Computed values

compound	space group	case	method	calculated electronic band gap [eV]	measured
ZrO2	P42/nmc	-	HSE06@PBE	6.07	band gap = 5.8 eV (tetragonal)
tin(IV) oxide(0001) surface	No. 154	6.4-Å-thick slab	PBE+D3	1.49	bulk SnO2 (phase not stated): band gap = 3.5 eV (before swift heavy ion irradiation)
Sr2PbO4-type dicadmium stannate(010) surface	-	10.0-Å-thick slab	HSE06@PBE	2.02	-
Cu₃TeS₃Cl	No. 160	-	r2SCAN0	2.61	-
BaPbZrSnO₆	No. 216	-	WC	3.12	-
cubic aluminum monophosphide(110) surface	-	11.6-Å-thick slab	HSE06@PBE	1.94	bulk AlP (F-43m): band gap = 2.5 eV (4 K, excitonic edge of the indirect gap)
ordered TaAs₁.₅P₀.₅(010) surface	No. 8	8.3-Å-thick slab	revPBE	0.00	-
vacancy-ordered double perovskite caesium hexachloroplumbate(IV)	No. 225	(111) face, 12.5-Å-thick slab	DFT-PBE	1.54	-